GGA-PBE gives Si substituting for Sb (site 1 of 2) in a sheet of GeSb2Te4 (1 in 8) a theoretical maximum gap around the Fermi energy of 0.524 eV and a theoretical occupied-unoccupied gap of 0.000 eV. HSE predicts that ScInN2 (R-3m) (under +1.6% of biaxial strain in the (0001) plane ({111} on the underlying cubic axes)) has a theoretical maximum gap around the Fermi energy of 3.180 eV and a theoretical occupied-unoccupied gap of 3.180 eV. GGA-PBEsol gives the neutral F vacancy (V_F) (4-fold site) in Li2MnF4 (Cmmm) (supercell size: 28 atoms) a theoretical maximum gap around the Fermi energy of 0.984 eV and a theoretical occupied-unoccupied gap of 0.984 eV. Experiment gives SnSSe (alloy, P-3m1) a band gap of 1.59 eV (nanostructure, diffuse reflectance). HSE06@PBE predicts that the neutral S vacancy (V_S) (site 1 of 3) in SnSSe (P3m1) (supercell size: 36 atoms) has a theoretical maximum gap around the Fermi energy of 1.085 eV and a theoretical occupied-unoccupied gap of 1.085 eV. HSE06+D3(BJ)-ATM predicts that Ba2CaMoO6 (I4/m) has a theoretical maximum gap around the Fermi energy of 3.538 eV and a theoretical occupied-unoccupied gap of 3.538 eV. GGA-PBE predicts that Ge3N4 (I-43d) has a theoretical maximum gap around the Fermi energy of 1.598 eV and a theoretical occupied-unoccupied gap of 1.598 eV. PBE0 gives ordered W0.5Mo0.5Se1.5Te0.5 (P3m1) a theoretical maximum gap around the Fermi energy of 1.893 eV and a theoretical occupied-unoccupied gap of 1.893 eV. HSE gives neutral antisite Mo on the W sublattice (Mo_W) in ordered W0.5Mo0.5S1.5Se0.5 (P3m1) (supercell size: 24 atoms) a theoretical maximum gap around the Fermi energy of 1.260 eV and a theoretical occupied-unoccupied gap of 1.260 eV. GGA-PBE gives Ta substituting for Zr in Pb2ZrTiO6 (Pmm2) (1 in 4) a theoretical maximum gap around the Fermi energy of 2.460 eV and a theoretical occupied-unoccupied gap of 0.000 eV. As measured, MgCr2O4 (Fd-3m) has an optical gap of 1.95 eV (nanostructure, diffuse reflectance). LDA predicts that the neutral O vacancy (V_O) in MgCr2O4 (I4_1/amd) (supercell size: 28 atoms) has a theoretical maximum gap around the Fermi energy of 0.717 eV and a theoretical occupied-unoccupied gap of 0.717 eV. GGA-PBE predicts that the neutral Mo vacancy (V_Mo) in a sheet of MoSe2 (36-atom simulation cell, biaxially strained in-plane by -1%) has a theoretical maximum gap around the Fermi energy of 0.718 eV and a theoretical occupied-unoccupied gap of 0.000 eV. Measurements on undoped SiC (6H, P63mc) find a band gap of 2.9 eV (298 K). LDA predicts that substitutional P on the Si site (P_Si) (site 2 of 3) in moissanite-6H (SiC) (1 of 24 replaced) has a theoretical maximum gap around the Fermi energy of 1.652 eV and a theoretical occupied-unoccupied gap of 0.000 eV. PBEsol+D3 gives ordered In0.5Ga0.5Se (P3m1) a theoretical maximum gap around the Fermi energy of 0.248 eV and a theoretical occupied-unoccupied gap of 0.248 eV. In experiments on undoped TiO2 (rutile, P42/mnm), the band gap is 3.02 eV. GGA-PBE gives the neutral Ti vacancy (V_Ti) in rutile TiO2 (P4_2/mnm) (supercell size: 24 atoms) (remark: doubtful: the moment doesn't fit the electron count, so bands are partly filled on this k-mesh) a theoretical maximum gap around the Fermi energy of 1.772 eV and a theoretical occupied-unoccupied gap of 0.000 eV. GGA-PBE predicts that SnSi2O6 (C2) has a theoretical maximum gap around the Fermi energy of 3.419 eV and a theoretical occupied-unoccupied gap of 3.419 eV. r²SCAN predicts that the neutral Se vacancy (V_Se) (next to 3 Sb) in a sheet of InSbSe3 (supercell size: 35 atoms) has a theoretical maximum gap around the Fermi energy of 0.726 eV and a theoretical occupied-unoccupied gap of 0.726 eV.